Calculated properties

HSE gives BeZn4SSe4 (space group R3m) a volume of 21 A^3/atom. WC gives Y3Zr (space group Pm-3m) an electronic density of states near the Fermi level (within about 0.2 eV) of 1.464 states/eV per atom and an average Fermi velocity of 2.748 10⁵ m/s. MACE-MPA-0 (machine-learned potential) gives Na2PdO2 (sodium palladium oxide) (space group Cmc2_1) (remark: without LO-TO splitting) a top zone-centre optical mode of 476 1/cm. r2SCAN+D3(BJ) predicts that HfRe3S6Te2 (space group P3m1) has a volume of 21 A^3/atom. DFT-LDA predicts that Sc2S3 (scandium sulfide) (space group C2/m) (remark: doubtful: it includes the strain energy of another functional's geometry) has a formation enthalpy of -2.1 eV per atom. Experimentally, Sc2S3 (Fddd) has a formation enthalpy of -1171.5 kJ/mol (298 K). PBEsol+D3 gives SrAsH (space group R3m) a Debye characteristic temperature from elastic data of 284.2 K. r2SCANh gives CO2 (space group P4_2/mnm) a calculated smallest valence-to-conduction band gap at the same k-point of 8.496 eV. r²SCAN predicts that LiCa4B3N6 (space group Im-3m) has a mean clamped-ion dielectric constant of 4.095, a static refractive index n(0) averaged over directions of 2.024 and an optical anisotropy Δn (n_e − n_o) of 0.000. HSE06+D3 gives HP1-SiS2 (space group P21/c) (at 4 GPa) a calculated smallest valence-to-conduction band gap at the same k-point of 3.732 eV. HSE gives In5AlP3As3 (space group P3m1) a formation enthalpy of -0.4 eV per atom. revTPSS predicts that PtAl4Si (platinum aluminum silicide) (space group R-3m) (remark: doubtful: it includes the strain energy of another functional's geometry) has a formation enthalpy of -0.4 eV per atom. MS0 gives Li3PS4 (space group I-42m) a formation enthalpy of -1.1 eV per atom. SG4 predicts that SrPdP (space group I41md) (-0.5% uniaxial strain along [100]) has a volume of 21 A^3/atom. BEEF-vdW predicts that Ta5Rh (space group P4/mmm) has an electronic density of states near the Fermi level (within about 0.2 eV) of 0.838 states/eV per atom. HSE gives NaAg2ScCl6 (sodium silver scandium chloride) (space group R-3) (uniaxial [1-100] strain of -2%) (remark: doubtful: the cell may not be fully relaxed) a calculated energy band gap of 4.6 eV. r²SCAN predicts that SrCa2LaNi intermetallic (space group P4/mmm) has an a-axis lattice constant of 5.849 Å, a cell parameter along the c axis of 5.329 Å, a calculated density of 3.328 g/cm³, a nearest-neighbor distance averaged over all atoms of 3.027 Å and an average distance between Sr and its 12 nearest neighbours of 4.016 Å. HSE gives SnGeSi6 (space group Pmm2) (under an applied pressure of 4 GPa) an a-axis lattice constant of 3.901 Å, a lattice constant b of 3.901 Å, a cell parameter along the c axis of 11.09 Å, a calculated density of 3.541 g/cm³, a nearest-neighbor distance averaged over all atoms of 2.367 Å and a shortest center-to-vertex distance in the Ge coordination polyhedron of 2.380 Å. PBEsol+DMFT predicts that HfNb3N4 (hafnium niobium nitride) (space group Pmm2) has a calculated energy band gap of 0.0 eV. SOGGA predicts that LuSeF (space group P-6m2) (remark: doubtful: it includes the strain energy of another functional's geometry) has a formation enthalpy of -2.7 eV per atom. r²SCAN gives phenacite-type Ge3N4 (+3.6% shear, axes [1-100] and [11-20]) (remark: without LO-TO splitting) a top zone-centre optical mode of 917 1/cm. In experiments on unstrained Ge3N4 (Fd-3m), the highest zone-centre phonon is 854 cm⁻¹ (polycrystal, Raman). TM gives TiAgCu4 intermetallic (space group F-43m) (+3% shear, axes [001] and [110]) an electronic density of states near the Fermi level (within about 0.2 eV) of 0.679 states/eV per atom. HSE predicts that Ga3Al2AsSb4 (space group Imm2) (uniaxial [010] strain of -1.5%) (remark: without LO-TO splitting) has a top zone-centre optical mode of 354 1/cm. PBEsol+DMFT gives YTi2Al6 (space group P6/mmm) a maximum PM-phase persistent d-shell moment of 0.206 μB, a largest unscreened (instantaneous) d-shell local moment of 1.686 μB and a mass enhancement factor of 1.178. r²SCAN gives Pt3Rh intermetallic (space group Pm-3m) a volume of 15 A^3/atom.